At the r2SCAN level, SrZrSiO<sub>5</sub> (space group C2/c) (treated as non-magnetic) shows a calculated band gap of 4.93 eV.
According to r2SCAN, Ba<sub>4</sub>Sc<sub>3</sub>O<sub>8</sub> (space group I4/mmm) has a calculated band gap of 0.61 eV.
At the r²SCANh level, beta-Ag<sub>2</sub>Te shows a calculated band gap of 0.16 eV. In the lab, it shows a band gap of 0.06 eV.
At the an optimally tuned hybrid with spin-orbit coupling level, Ba<sub>4</sub>Sb<sub>2</sub>O (space group Pcca) shows a calculated band gap of 1.20 eV.